Simulation summary

Cu2GaAlS4 (I-4, No. 82), biaxially strained by +2.25% in the (001) plane by PBE => lattice constant a 5.494 Å, c-axis lattice parameter 10.34 Å, mass per unit volume 3.746 g/cc, mean nearest-neighbor separation 2.315 Å, minimum first-shell distance around S 2.297 Å, strain along the (001) plane normal -2.676 %
NbN (P63mc) by PET-OMAD-S (machine-learned potential) => V/N 12.8 A^3/atom; vs experimental value: NbN (Fm-3m): volume 10.52 Å³/atom (diffraction)
Ge2Sb2Te5 (Cm) by LDA (remark: doubtful: it includes the strain energy of another functional's geometry) => formation energy from the elements -0.02 eV/atom; vs experimental value: Ge2Sb2Te5 (layered tetradymite-like, P-3m1): formation enthalpy -96.16 kJ/mol, or -0.1107 eV/atom (298 K, silver-saturated, extrapolated from 455-505 K, EMF of galvanic cells)
Na2TaNbO6 (R3, No. 146), biaxially strained by +1.5% in the (0001) plane by PBE => strain along the (0001) plane normal -0.900 %
β-Si3N4 (P63/m), -1.2% biaxial strain in the (0001) plane by r2SCAN => one-third of the trace of the high-frequency dielectric tensor 4.002; vs experimental value: unstrained Si3N4 (P63/m): electronic permittivity 4
ZrVC2 (P4/mmm, No. 123) by r2SCAN => electronic DOS g(EF) 0.487 states/eV per atom, Fermi velocity averaged over the Fermi surface 4.084 10⁵ m/s, G_VRH 182.7 GPa, polycrystalline Young's modulus (Hill) 441.3 GPa, elastic tensor component C11 486.9 GPa, elastic tensor component C12 144.9 GPa
Fe2SnSi (P-6m2, No. 187), 9 GPa by PBEsol => N(E) within ~0.4 eV of EF 0.886 states/eV per atom, spin polarization P close to the Fermi level -59.93 %, maximum atom-resolved spin moment 1.094 Bohr magnetons
CdHgCa2S4 (P3m1, No. 156) by r2SCAN => electron band mass 0.18 m_0
red copper oxide (Pn-3m, No. 224) by PBE => G_VRH 8.06 GPa, polycrystalline Young's modulus (Hill) 23.60 GPa, elastic tensor component C44 7.46 GPa, shear sound speed (polycrystalline) 1.165 km s⁻¹, θD from elastic constants 166.9 K; vs experimental value: shear modulus 10.3 GPa (Cu2O type, 293 K, Hill average from single-crystal elastic constants, ultrasonic pulse), Young's modulus 30.12 GPa (cuprite), C44 12.1 GPa (pulse-echo), Debye temperature 188 K
GePb4 (R-3m) by PBE+SOC (remark: doubtful: it includes the strain energy of another functional's geometry) => formation energy from the elements 0.26 eV/atom
InAlPAs (P3m1, No. 156), (0001) biaxial strain, ε∥ = -2.4%, ε⊥ = 0 by GFN1-xTB (tight binding) (remark: without LO-TO splitting) => highest-frequency Γ mode without LO–TO splitting 441 cm^-1
MgZnSc4O8 (F-43m, No. 216), uniaxially strained by +2.4% along [001] by PBEsol => hole effective mass (harmonic mean over directions) 1.126 m_0, energy relative to the unstrained structure 3.197 meV per atom, σ_uniaxial (tensile > 0) 3.856 GPa
HfZr2GeO8 (Amm2), at 4.5 GPa by r2SCAN => computed minimum direct energy gap 3.325 eV
chalcopyrite zinc silicon diarsenide (I-42d, No. 122) by PBEsol => lowest zone-center optical phonon frequency (negative if imaginary) 70.89 cm^-1
Mn2VSbTe5, 2D sheet by PBEsol (remark: doubtful) => WF 4.97 eV
Co4TiAl3 (Im-3m, No. 229) by EAM (force field) => lowest zone-center optical phonon frequency (negative if imaginary) -61.71 cm^-1
Nb2Se3 (P2_1/m, No. 11) by PET-MAD-S 1.6 (machine-learned potential) => formation energy from the elements -1.00 eV/atom
Rb4HCl3 (I4/mmm, No. 139) by PET-OMat-S (machine-learned potential) => shear sound speed (polycrystalline) 1.727 km s⁻¹, θD from elastic constants 173.0 K
quartz-type boron orthophosphate by PBEsol (remark: without LO-TO splitting) => highest-frequency Γ mode without LO–TO splitting 1260 cm^-1
IrWO5 (Amm2, No. 38), uniaxially strained by -2% along [010] by r2SCAN => V/N 12.8 A^3/atom
MoWO6 (P4mm, No. 99), biaxially strained by +1.5% in the (001) plane by r2SCAN => lattice constant a 5.376 Å, c-axis lattice parameter 3.957 Å, mass per unit volume 5.456 g/cc, mean nearest-neighbor separation 1.826 Å, minimum first-shell distance around O 1.712 Å, distance from oxygen to the furthest atom in its first coordination sphere 1.920 Å
monoclinic hafnium(IV) oxide (P2_1/c, No. 14) by GW (G0W0 from PBE) => computed E_gap 5.65 eV; vs experimental value: band gap 5.9 eV
InGa4As5 (R3m), -1.6% uniaxial strain along [1-100] by PET-OMat-S (machine-learned potential) => energy relative to the unstrained structure 1.680 meV per atom, σ_uniaxial (tensile > 0) -1.359 GPa
scandium sesquioxide (R-3, No. 148), 4 GPa by PET-MAD-S 1.6 (machine-learned potential) => V/N 11.9 A^3/atom; vs experimental value: Sc2O3 (Ia-3) at ambient pressure: volume 11.89 Å³/atom (296 K, diffraction)